Calculated properties

crystal & symmetry & system & method & remark & result & experiment \\
\hline
AlBN2 & #160 & - & SevenNet-l3i5 (machine-learned potential) & - & elastic stiffness c44 100.4 GPa; Poisson's ratio (Hill) 0.326; Vickers hardness (empirical model) 14.95 GPa; speed of sound (longitudinal, polycrystalline) 10.86 km s⁻¹; transverse acoustic velocity vT in polycrystalline form 5.511 km s⁻¹; elastic Debye temperature θD 905.4 K & - \\
FeMnNi6 & #123 & - & MEAM (force field) & - & elastic stiffness c44 101.0 GPa; Poisson's ratio (Hill) 0.302; speed of sound (longitudinal, polycrystalline) 5.829 km s⁻¹; transverse acoustic velocity vT in polycrystalline form 3.102 km s⁻¹; elastic Debye temperature θD 460.4 K & - \\
FeCu & P4/mmm & - & EAM (force field) & doubtful: it relaxed to a cell whose proportions differ from the given one's by over 8% & elastic stiffness c44 73.74 GPa; Poisson's ratio (Hill) 0.374; speed of sound (longitudinal, polycrystalline) 4.510 km s⁻¹; transverse acoustic velocity vT in polycrystalline form 2.025 km s⁻¹; elastic Debye temperature θD 298.2 K & - \\
SnSiO4 & R-3m & - & rigid-ion Morse (force field) & - & elastic stiffness c44 18.02 GPa; Poisson's ratio (Hill) 0.368; speed of sound (longitudinal, polycrystalline) 6.976 km s⁻¹; transverse acoustic velocity vT in polycrystalline form 3.186 km s⁻¹; elastic Debye temperature θD 379.9 K & - \\
ordered In0.5Al0.5Bi & #160 & - & PET-MAD-S 1.6 (machine-learned potential) & - & elastic stiffness c44 18.88 GPa; Poisson's ratio (Hill) 0.277; speed of sound (longitudinal, polycrystalline) 3.230 km s⁻¹; transverse acoustic velocity vT in polycrystalline form 1.794 km s⁻¹; elastic Debye temperature θD 181.5 K & - \\
ordered BaAgP0.5As0.5 & #187 & - & GGA-PBEsol & - & elastic stiffness c44 31.17 GPa & - \\
ordered Zn0.5Hg0.5Se0.5Te0.5 & #156 & - & PET-OMat-S (machine-learned potential) & - & elastic stiffness c44 14.39 GPa; Poisson's ratio (Hill) 0.330; speed of sound (longitudinal, polycrystalline) 3.076 km s⁻¹; transverse acoustic velocity vT in polycrystalline form 1.551 km s⁻¹; elastic Debye temperature θD 166.3 K & - \\
ordered InSe0.75S0.25 & #156 & - & SevenNet-0+D3(BJ) (machine-learned potential) & - & elastic stiffness c44 6.49 GPa & - \\
AlMoRu2 & #225 & - & DFT-LDA & - & elastic stiffness c44 121.3 GPa; Poisson's ratio (Hill) 0.339; speed of sound (longitudinal, polycrystalline) 6.450 km s⁻¹; transverse acoustic velocity vT in polycrystalline form 3.180 km s⁻¹; elastic Debye temperature θD 445.3 K & - \\
fcc Pt & - & - & GGA-PBE & - & elastic stiffness c44 63.94 GPa & C44 73.4 GPa (single crystal, 300 K, inelastic X-ray scattering) \\
La6HgInC2 & P4/mmm & - & SevenNet-0 (machine-learned potential) & - & elastic stiffness c44 15.61 GPa & - \\
GeMgN2 & #156 & - & GGA-PBE & - & elastic stiffness c44 55.62 GPa; Poisson's ratio (Hill) 0.267; speed of sound (longitudinal, polycrystalline) 7.250 km s⁻¹; transverse acoustic velocity vT in polycrystalline form 4.088 km s⁻¹; elastic Debye temperature θD 586.2 K & - \\
MnNiO6Y2 & #187 & - & MACE-MPA-0 (machine-learned potential) & - & elastic stiffness c44 80.33 GPa & - \\
AsBr6Cs2Li & #123 & - & SevenNet-0 (machine-learned potential) & - & elastic stiffness c44 5.87 GPa; Poisson's ratio (Hill) 0.305; speed of sound (longitudinal, polycrystalline) 2.585 km s⁻¹; transverse acoustic velocity vT in polycrystalline form 1.368 km s⁻¹; elastic Debye temperature θD 139.7 K & - \\
B2NP & #160 & - & PET-MAD-S 1.6 (machine-learned potential) & - & elastic stiffness c44 177.6 GPa & - \\
ordered HgS0.6Se0.4 & #119 & same cell size and shape as Cd5S3Se2 & GGA-PBEsol & - & elastic stiffness c44 20.85 GPa; Poisson's ratio (Hill) 0.401; speed of sound (longitudinal, polycrystalline) 3.205 km s⁻¹; transverse acoustic velocity vT in polycrystalline form 1.301 km s⁻¹; elastic Debye temperature θD 148.0 K & - \\